Formula	Space group	Case	Method	Remark	Result	experiment
Pb5S2Se2Te	I4mm	(100) surface, 8.6 Å film	DFT (PBEsol)	-	⟨d<sub>NN</sub>⟩ 2.818 Å; extent of the slab's atomic coordinates along the surface normal 8.101 Å; minimum interatomic distance 2.743 Å	-
In2MoO6	P42/mnm	(001) surface, 14.4 Å film	DFT (PBE)	-	ionization energy 4.67 eV	-
cubic ZrTa<sub>3</sub>C<sub>4</sub>	Pm-3m, cubic	-	DFT (PBEsol)	-	D(E) averaged from about 0.4 eV below to about 0.4 eV above E<sub>F</sub> 0.298 states/eV per atom; VRH shear modulus G 226.9 GPa; Young's modulus (Voigt–Reuss–Hill average) 549.8 GPa; mixing enthalpy with respect to Fm-3m ZrC and Fm-3m TaC -6.904 meV per atom; polycrystalline Poisson's ratio ν (Hill average) 0.211; isotropic aggregate V<sub>P</sub> 7.039 km/s	-
monoclinic Pt<sub>2</sub>Ni<sub>2</sub>GeSi<sub>3</sub>	Pm, monoclinic	V<sub>Pt</sub><sup>×</sup> defect (site 2 of 2), 32-atom cell	PW91	-	D(E) averaged from about 0.4 eV below to about 0.4 eV above E<sub>F</sub> 0.282 states/eV per atom	-
triclinic CuNiZn<sub>2</sub>S<sub>8</sub>	P-1, triclinic	-	DFT (PBEsol)	-	V/N 15.9 Å³/atom	-
cubic ZrN	-	Hf<sub>Zr</sub> defect, 1 in 16	SCAN	-	D(E) averaged from about 0.4 eV below to about 0.4 eV above E<sub>F</sub> 0.300 states/eV per atom	-
In3GaSe3S	Pm	sheet, 2 layers	PBE0@PBE	-	calculated minimum direct energy gap 2.474 eV	-
Cd2SeS	R3m	-	HSE06@PBE	-	calculated VBM–CBM gap 1.42 eV	-
hexagonal TaSe<sub>2</sub>	P6<sub>3</sub>/mmc, hexagonal	-	optB88-vdW	-	V/N 23.0 Å³/atom	volume = 21.58 Å³/atom (diffraction)
CdSe	-	(110)-oriented film, about 9 Å thick	HSE06@PBE	-	ionization energy 6.25 eV	-
Sn3PbSeS3	P4/mmm	-	vdW-DF2	doubtful: the cell and its end members may not have kept one structure	mixing enthalpy with respect to Pm-3m Sn<sub>3</sub>PbSe<sub>4</sub> and Pm-3m Sn<sub>3</sub>PbS<sub>4</sub> 11.47 meV per atom	-
tetragonal InLiO	P4/mmm, tetragonal	-	DFT (PBEsol)	-	D(E) averaged from about 0.4 eV below to about 0.4 eV above E<sub>F</sub> 0.156 states/eV per atom	-
cubic Fe (111) surface	Fm-3m, cubic	21.6 Å film	DFT (LDA)	doubtful	D(E) averaged from about 0.2 eV below to about 0.2 eV above E<sub>F</sub> 1.798 states/eV per atom	-
hexagonal CoZn (10-10) surface	P6<sub>3</sub>/mmc, hexagonal	6.8 Å film	WC	-	work function 4.39 eV	-
orthorhombic HfPtGe<sub>2</sub> (100) surface	Pmn2<sub>1</sub>, orthorhombic	3.9 Å film	DFT (PBE)	-	work function 4.50 eV	-
hexagonal Ge2 Mn6 Si2 Sn2 Y1	#191	-	DFT (PBEsol)	-	D(E) averaged from about 0.4 eV below to about 0.4 eV above E<sub>F</sub> 0.585 states/eV per atom; spin polarization near E<sub>F</sub> 6.14 %; largest on-site spin moment 2.026 μ_B	-